{"formula": "BaSrAuP", "sg": "F-43m", "xc": "DFT-HSE06", "computed smallest direct gap [eV]": 1.350, "hole mass (harmonic mean over directions) [m_e]": 0.243, "shear modulus (Hill average) [GPa]": 23.69, "Young's modulus (Hill average) [GPa]": 60.06, "elastic constant C11 [GPa]": 94.72, "elastic constant C12 [GPa]": 17.21}
{"formula": "anatase HfO2", "sg": "I41/amd, tetragonal", "case": "+1% axial strain in the [001] direction", "xc": "DFT-PBEsol", "remark": "without LO-TO splitting", "highest zone-center phonon [cm⁻¹]": 663, "measured": "unstrained HfO2 (monoclinic, P21/c): highest zone-centre phonon 774 cm⁻¹ (highest Raman-active mode, Raman spectroscopy)"}
{"formula": "Ru2Ni", "sg": "I4/mmm, tetragonal", "xc": "DFT-PBEsol", "phonon-limited resistivity at 300 K [μΩ cm]": 11.2}
{"formula": "InGa3P3Sb", "sg": "P3m1, trigonal", "xc": "DFT-PBEsol", "shear modulus (Hill average) [GPa]": 35.87, "Young's modulus (Hill average) [GPa]": 91.30, "elastic constant C11 [GPa]": 116.0, "elastic constant C12 [GPa]": 48.51, "elastic constant C13 [GPa]": 32.00, "elastic constant C33 [GPa]": 146.4}
{"formula": "In2Au4AsBi", "sg": "I4/mmm, tetragonal", "xc": "DFT-PBEsol", "density [g/cm³]": 12.18, "mean distance to the nearest neighbour [Å]": 2.750, "lattice constant a [Å]": 5.617, "lattice constant c [Å]": 11.25, "mean distance from the As site to its 6 nearest neighbours [Å]": 2.755}
{"formula": "La3Y3Al2C2", "sg": "Fmmm, orthorhombic", "xc": "DFT-PBEsol", "bulk modulus [GPa]": 68}
{"formula": "MgCdHgTe3", "sg": "Imm2, orthorhombic", "xc": "r2SCAN+rVV10", "remark": "doubtful: it includes the strain energy of another functional's geometry", "formation energy [eV per atom]": -0.56}
{"formula": "Ba3Hf2ZrO9", "sg": "P-3m1", "xc": "DFT-PBEsol", "volume [Å³ per atom]": 14.5}
{"formula": "C38-type MnAlGe", "case": "(110) biaxial strain, ε = +2%", "xc": "DFT-HSE06", "density of states within about 0.2 eV of the Fermi level [states/eV per atom]": 0.255, "spin polarisation near the Fermi level [%]": -4.34, "largest spin moment on one atom [μB]": 3.915, "measured": "unstrained MnAlGe (Cu2Sb type, P4/nmm): ordered moment 1.7 μB (for Mn, M(I) site)"}
{"formula": "TiAl", "sg": "Fd-3m, cubic", "xc": "DFT-r2SCAN", "volume [Å³ per atom]": 16.4}
{"formula": "K2PbCl6", "sg": "P-3m1, trigonal", "xc": "DFT-PBEsol", "remark": "without LO-TO splitting", "highest zone-center phonon [cm⁻¹]": 269}
{"formula": "Ta3AlB8", "sg": "P6/mmm", "xc": "DFT-PBEsol", "remark": "without LO-TO splitting", "highest zone-center phonon [cm⁻¹]": 887}
{"formula": "CsGaTe2", "sg": "C2/c", "xc": "DFT (LDA)", "volume [Å³ per atom]": 35.9}
{"formula": "SiH4", "sg": "I-43m, cubic", "xc": "DD-RSH-CAM", "computed smallest direct gap [eV]": 10.79}
{"formula": "Li3LuBr6", "sg": "R3, rhombohedral", "xc": "DFT-r2SCAN", "lowest optical phonon at the zone centre (negative if imaginary) [cm⁻¹]": 58.12, "mean electronic relative permittivity": 3.324, "long-wavelength refractive index (mean over directions)": 1.823, "birefringence (extraordinary less ordinary index)": 0.004}
{"formula": "HgGa4P4Te", "sg": "R3m", "xc": "DFT-PBEsol", "remark": "without LO-TO splitting", "highest zone-center phonon [cm⁻¹]": 360}
{"formula": "GaAlSe2", "sg": "Pnma", "case": "on the lattice of GaAlTe2", "xc": "DFT-r2SCAN", "mean distance to the nearest neighbour [Å]": 2.557, "mean distance from the Se site to its first shell of neighbours [Å]": 2.610}
{"formula": "RuAuF6", "sg": "R-3, rhombohedral", "xc": "DFT-r2SCAN", "remark": "not the ground state", "lattice constant a [Å]": 5.179, "lattice constant c [Å]": 14.99, "density [g/cm³]": 5.894, "mean distance to the nearest neighbour [Å]": 1.949}
{"formula": "LiS8", "sg": "P-1, triclinic", "case": "P = 1.5 GPa", "xc": "rVV10", "lattice constant a [Å]": 5.126, "lattice constant b [Å]": 6.385, "lattice constant c [Å]": 6.295, "density [g/cm³]": 2.386, "mean distance to the nearest neighbour [Å]": 1.988, "shortest distance from S to its first shell of neighbours [Å]": 1.917}
{"formula": "Y2Se3", "sg": "C2/m, monoclinic", "case": "(001) biaxial strain, ε = +3%", "xc": "DFT-r2SCAN", "lowest optical phonon at the zone centre (negative if imaginary) [cm⁻¹]": 69.99}
{"formula": "GaAlN2", "sg": "Cm, monoclinic", "xc": "DFT-PBEsol", "lowest optical phonon at the zone centre (negative if imaginary) [cm⁻¹]": 152.0, "mean electronic relative permittivity": 5.170, "long-wavelength refractive index (mean over directions)": 2.274, "measured": "Al0.5Ga0.5N (alloy, P63mc): electronic permittivity 4.4 (film, in the basal plane, infrared ellipsometry)"}
{"formula": "Lu2InSe", "sg": "R-3m, rhombohedral", "xc": "MS-PBEl", "formation energy [eV per atom]": -0.99}
{"formula": "In4NAs3", "sg": "P3m1, trigonal", "xc": "SG4", "volume [Å³ per atom]": 24.7}
{"formula": "rhombohedral BiAlO3", "sg": "R3c, rhombohedral", "case": "(11-20) biaxial strain, ε = +0.8%", "xc": "DFT-r2SCAN", "static dielectric constant": 43.4, "measured": "unstrained BiAlO3 (rhombohedral, R3c): static permittivity 94.2 (ceramic, 298 K)"}
{"formula": "Mg4SnSiO8", "sg": "I-4, tetragonal", "xc": "DFT-r2SCAN", "volume [Å³ per atom]": 12.5}
{"formula": "Hf2W2CN2", "sg": "Imm2, orthorhombic", "xc": "MACE-MPA-0 (machine-learned potential)", "remark": "without LO-TO splitting", "highest zone-center phonon [cm⁻¹]": 568}
{"formula": "Cu3Ni3Sn2", "sg": "Fmmm, orthorhombic", "xc": "DFT-PBEsol", "bulk modulus [GPa]": 163}
{"formula": "Be4IrIn", "sg": "F-43m", "xc": "MS0", "formation energy [eV per atom]": -0.27}
{"formula": "MgCd2ZnS3O", "sg": "Pm, monoclinic", "xc": "rMS-RPBEl", "remark": "doubtful: it includes the strain energy of another functional's geometry", "energy of mixing from MgCd2ZnO4 and MgCd2ZnS4 in the Pm structure [meV/atom]": 40.95}
{"formula": "VTe2", "sg": "P-3m1, trigonal", "case": "[1-100]–[0001] shear strain: +2.4%", "xc": "r2SCAN+D3(BJ)", "remark": "doubtful: the cells may be in different spin or electronic states, so their differences needn't come from the stated change; without LO-TO splitting", "highest zone-center phonon [cm⁻¹]": 265}
{"formula": "Sr2CaPbTe4", "sg": "P2/m", "xc": "PET-OMat-S (machine-learned potential)", "lowest optical phonon at the zone centre (negative if imaginary) [cm⁻¹]": 38.72}
{"formula": "GdTeSe2O", "sg": "P4/nmm, tetragonal", "case": "[100]–[001] shear strain: +1.2%", "xc": "DFT-PBEsol", "lowest optical phonon at the zone centre (negative if imaginary) [cm⁻¹]": 35.27}